Na2MgZnSb2 (sodium magnesium zinc antimonide) (space group No. 72)
functional: r2SCAN
r2SCAN gap without SOC: 0.66 eV

Cu2Ni3Se8 (copper nickel selenide) (space group No. 12)
functional: r2SCAN
electron occupation of the 3d subshell per copper atom: 9.6
normalized first moment of the occupied Cu 3d projected density of states about E_F: -2.99 eV
electron occupation of the 3d subshell per nickel atom: 8.6
normalized first moment of the occupied Ni 3d projected density of states about E_F: -2.73 eV
electron occupation of the 4p subshell per selenium atom: 4.4
normalized first moment of the occupied Se 4p projected density of states about E_F: -3.80 eV

Ru-Pd-Al compound Ru5PdAl6 (space group No. 71)
functional: r2SCAN
principal component of the electric field gradient at the palladium site: 2.45 ×10²¹ V/m²
EFG asymmetry parameter η at the Pd site: 0.94
abs(C_Q) for Pd: 39.1 MHz
maximum palladium nuclear quadrupole resonance (NQR) frequency: 10.5 MHz

Hg3CdTe4 (mercury cadmium telluride) (space group No. 215)
functional: HSE06
calculated band gap E_g: 0.33 eV

lithium vanadium disulfide (space group No. 164)
functional: r2SCAN
EFG asymmetry parameter η at the S site: 0.72
abs(C_Q) for S: 2.81 MHz
maximum sulfur nuclear quadrupole resonance (NQR) frequency: 1.52 MHz

CsCl-type GdRh
functional: r2SCAN
plasma energy ħω_p: 3.89 eV
Fermi-surface rms average of v_F: 5.41 ×10⁵ m/s
product of electrical resistivity ρ and carrier mean free path λ: 19.4 ×10⁻¹⁶ Ω m²
spin polarization P of the electric current: 21 %

RbNiSnS3 (rubidium nickel tin sulfide) (space group No. 11)
functional: HSE06
largest absolute integrated magnetization in any Ni atomic sphere: 1.06 μ_B
largest absolute integrated magnetization in any S atomic sphere: 0.11 μ_B

CaMnHf2N4 (space group Cmcm)
functional: r2SCAN
electron occupation of the 3d subshell per manganese atom: 5.4
normalized first moment of the occupied Mn 3d projected density of states about E_F: -2.88 eV
electron occupation of the 5d subshell per hafnium atom: 2.1
normalized first moment of the occupied Hf 5d projected density of states about E_F: -4.27 eV
electron occupation of the 2p subshell per nitrogen atom: 4.3
normalized first moment of the occupied N 2p projected density of states about E_F: -3.98 eV

neptunium hexaboride (space group No. 221)
functional: r2SCAN
mean Bader atomic volume of neptunium: 19.8 Å3
mean Bader atomic volume of boron: 8.2 Å3

Ta4CN (space group No. 12)
functional: r2SCAN
mean imaginary part of the interband dielectric function from 800 to 2500 nm: 22

Tl2InGaTe4 (thallium indium gallium telluride) (space group No. 121)
functional: HSE06
calculated band gap E_g: 0.93 eV
measured: Tl2InGaTe4 (alloy, I4/mcm): band gap = 0.85 eV (thermal gap from resistivity and Hall carrier density)

Fe2Pd5Pt4 (space group P2/m)
functional: r2SCAN
formation energy per atom: -0.11 eV atom⁻¹

Ag2CrTe4 (silver chromium telluride) (space group No. 74)
functional: r²SCAN+rVV10
partial DOS of Ag 4d states at E_F per eV and Ag atom: 0.18
partial DOS of Cr 3d states at E_F per eV and Cr atom: 0.22
partial DOS of Te 5s states at E_F per eV and Te atom: 0.014
partial DOS of Te 5p states at E_F per eV and Te atom: 0.71

Y-Mg-Bi compound YMgBi2 (space group No. 129)
functional: r²SCAN+rVV10
local magnetic moment on Y: 0.16 μ_B

Ni-Ru-Rh compound Ni8RuRh2 (space group No. 12)
functional: r2SCAN
shortest Ni–Ni bond length: 2.46 Å
minimum nickel–rhodium bond distance d_min: 2.52 Å
minimum nickel–ruthenium bond distance d_min: 2.53 Å

K5SbO5 (space group No. 5)
functional: HSE06
calculated band gap E_g: 2.86 eV